- CuFeS2 (I-42d): DFT-LDA (remark: in its own antiferromagnetic order) magnetic moment per atom 0.00 Bohr magnetons per atom
- Sc5Pb3 (P63/mcm): PET-OMat (a learned potential that was trained on PBE), at its own relaxed structure and not DFT's heat of formation -0.47 eV/atom [expt.: formation enthalpy = -490.4 kJ/mol, or -0.6353 eV/atom (high-temperature direct synthesis calorimetry)]
- h-LuMnO$_3$ (P6$_3$cm): PBE0 heat of formation -2.86 eV/atom
- NaCl-type SnTe: LAK average volume per atom 34.9 Å³ per atom [expt.: volume = 31.45 Å³/atom (diffraction)]
- α-Sb$_2$O$_3$: r²SCAN+D3 heat of formation -1.42 eV/atom [expt.: formation enthalpy = -1440.6 kJ/mol for Sb4O6, or -1.4931 eV/atom (cubic, 298 K)]
- TiS$_3$ (P2$_1$/m): HSEsol computed minimum vertical gap between the valence and conduction bands 0.99 eV [expt.: band gap = 1.3 eV]
- C (Fd-3m), on the r2SCAN structure: HSE computed minimum vertical gap between the valence and conduction bands 7.00 eV [expt.: smallest direct gap = 7.3 eV (diamond, 298 K)]
- W$_5$B$_{21}$ (P6$_3$/m): r²SCAN (remark: in the model cell's axes, which needn't be the real crystal's) C11 641 GPa, C12 110 GPa, C13 147 GPa, C33 558 GPa, C44 271 GPa, C66 266 GPa